We ran DFT-PBEsol on La6In3PSe2 (space group C2/m) and found that its cell volume per atom is 30 Å^3/atom.
We ran r2SCAN+D3(BJ)-ATM on C₂Br₃N (space group P2₁/c) (at 1.5 GPa) and found that its cell volume per atom is 23 Å^3/atom.
When In₄SiS₃ (space group Cmmm) is calculated with DFT (LDA), the calculated E_gap is 0.0 eV.
We ran DFT-HSE06 on TlY₂RbSe₄ (space group P-6m2) (+1% biaxial strain in the (11-20) plane) and found that its lattice parameter along the a axis is 4.212 Å, its c lattice constant is 15.90 Å, its density is 5.369 g/cm^3, its mean NN distance is 3.014 Å, its minimum first-shell distance around Se is 2.882 Å and its distance from Se to its farthest first-shell neighbor is 2.898 Å.
When monoclinic barium bismuth oxide (space group C2/m) is calculated with DFT-HSE06, the lattice parameter along the a axis is 10.60 Å, the unit-cell edge length b is 6.137 Å, the c lattice constant is 6.182 Å, the density is 7.973 g/cm^3, the mean NN distance is 2.244 Å and the lattice angle β of the conventional cell is 125.3 deg. Measurements on BaBiO3 (C2/m) find a = 6.182, b = 6.136, c = 8.663 Å (monoclinic distorted perovskite, ceramic, 300 K, X-ray powder diffraction, on the paper's own axes). Measurements on BaBiO3 (orthorhombic) find a density of 7.88 g/cm³.
We ran DFT-PBEsol on Cs2AlH5 (space group P4/mmm) and found that its lowest zone-center optical phonon frequency (negative if imaginary) is 54.32 cm^-1.
We ran PET-MAD-S 1.6 (machine-learned potential) on BeCd₄S₅ (space group R3m) and found that its C44 is 15.67 GPa, its polycrystalline Poisson's ratio ν (Hill average) is 0.392, its polycrystalline longitudinal sound velocity is 4.283 km s⁻¹, its vt (polycrystal) is 1.805 km s⁻¹ and its Debye characteristic temperature from elastic data is 213.4 K.
We ran DFT-PBEsol on Zn₄AuCdCa₂ (space group Pm) (remark: doubtful: it relaxed to a cell whose proportions differ from the given one's by over 8%) and found that its average DOS within approximately ±0.2 eV of the Fermi level is 0.516 states/eV per atom.
When Ga₃Ag₄MgCa₂ (space group P-4m2) is calculated with DFT-PBEsol, the lowest zone-center optical phonon frequency (negative if imaginary) is 42.49 cm^-1.
When Al₅Cu₂NiRu₂ (space group Cm) is calculated with optB86b-vdW, the average DOS within approximately ±0.2 eV of the Fermi level is 0.427 states/eV per atom.
We ran rVV10 on In2AsP (space group P4/mmm) and found that its cell volume per atom is 23 Å^3/atom.
We ran PET-OMAD-S (machine-learned potential) on AgY₂Mg (space group P4mm) (remark: doubtful: it relaxed to a cell whose proportions differ from the given one's by over 8%) and found that its cell volume per atom is 25 Å^3/atom.
When Ba₂OHI (space group P-1) (P-1 order with 57% unlike pairs) is calculated with r2SCAN50, the calculated E_gap is 6.8 eV.
When Co₂Pt (space group Fd-3m) (spins parallel) is calculated with DFT-PBEsol, the average DOS within approximately ±0.2 eV of the Fermi level is 1.427 states/eV per atom, the spin polarization near the Fermi level is -82.69 % and the largest local magnetic moment (spin contribution) is 1.753 μB.
We ran PET-MAD-S 1.6 (machine-learned potential) on B₂SbAs (space group P3m1) and found that its cell volume per atom is 16 Å^3/atom.
When C₇H₆Cl₄N₂O₂ (space group Cc) (at 2 GPa) is calculated with HSE06+D3, the lattice parameter along the a axis is 5.398 Å, the unit-cell edge length b is 16.76 Å, the c lattice constant is 11.04 Å, the density is 1.942 g/cm^3, the mean NN distance is 1.264 Å and the minimum first-shell distance around C is 1.079 Å.
We ran DFT-PBEsol on NbInP₂O₈ (space group C2/m) (at 9 GPa) (remark: doubtful: the result may have an error that comes from the set-up or the analysis) and found that its reflectivity at 589 nm is 7.474 %, its n(589 nm) is 1.750 and its extinction coefficient at 589 nm is 0.054.
We ran PET-OMat-S (machine-learned potential) on SnPb₃S₄ (space group C2/c) (-1% uniaxial strain along [001]) and found that its strain energy is 0.412 meV per atom and its axial stress under uniaxial loading (tensile positive) is -0.500 GPa.
When LuLiS₂ (space group R-3m) is calculated with SCAN, the electron effective mass m* is 0.44 m_0.
We ran HSE06+D3 on CO2 (space group P42/mnm) (at 2 GPa) (remark: doubtful: two programs disagree under rVV10) and found that its dilatation ΔV/V is -14.91 %.
When PbSb2O6 (space group P-31m) (at 2.5 GPa) is calculated with WC, the cell volume per atom is 15 Å^3/atom. Experiment gives PbSb2O6 (P-31m) at ambient pressure a volume of 14.54 Å³/atom (diffraction).
We ran PET-OMat-S (machine-learned potential) on FeTeSe (space group P2/m) (remark: without LO-TO splitting) and found that its maximum zone-center phonon frequency (no LO-TO splitting) is 288 cm^-1.
When SnPdGd (space group P-62m) is calculated with DFT-HSE06, the cell volume per atom is 22 Å^3/atom. In the lab, SnPdGd (Pnma) shows a volume of 22.08 Å³/atom (diffraction).
We ran DFT-r2SCAN on ZnSrSi (space group Pnma) and found that its cell volume per atom is 22 Å^3/atom.
We ran GLLB-SC on BiLi₉Sb₂ (space group Immm) (+1.5% biaxial strain in the (001) plane, other dimensions held) and found that its hole effective mass (harmonic mean over directions) is 0.283 m_0.
We ran DFT-r2SCAN on SnPdSe₄ (space group C2/m) (started as C2/m) (remark: doubtful: it includes the strain energy of another functional's geometry) and found that its formation energy from the elements is -0.4 eV atom⁻¹.
When AuYOS (space group Cmme) is calculated with DFT-r2SCAN (remark: doubtful), the hole effective mass (harmonic mean over directions) is 0.333 m_0.
When Zr3W2 (space group I4/mmm) is calculated with BLYP, the average DOS within approximately ±0.2 eV of the Fermi level is 1.506 states/eV per atom.
We ran AM05 on ZrTe (zirconium monotelluride) (space group P-6m2) (+3% uniaxial strain along [1-100], other dimensions held) and found that its mean magnitude of the group velocity on the Fermi surface is 2.501 10⁵ m/s.
We ran GFN1-xTB (tight binding) on Mo₄S₆TeSe (space group Pm) (remark: doubtful: it relaxed to a cell whose proportions differ from the given one's by over 8%) and found that its cell volume per atom is 18 Å^3/atom.
We ran DFT-PBEsol on Hg₃S₂Te (space group Cc) (Cc order) (remark: doubtful: it relaxed to a cell whose proportions differ from the given one's by over 8%) and found that its formation energy from the elements is -0.1 eV atom⁻¹.
When Ga₂In₅Sb₇ (space group R3m) is calculated with MACE-MPA-0 (machine-learned potential), the lowest zone-center optical phonon frequency (negative if imaginary) is 19.89 cm^-1.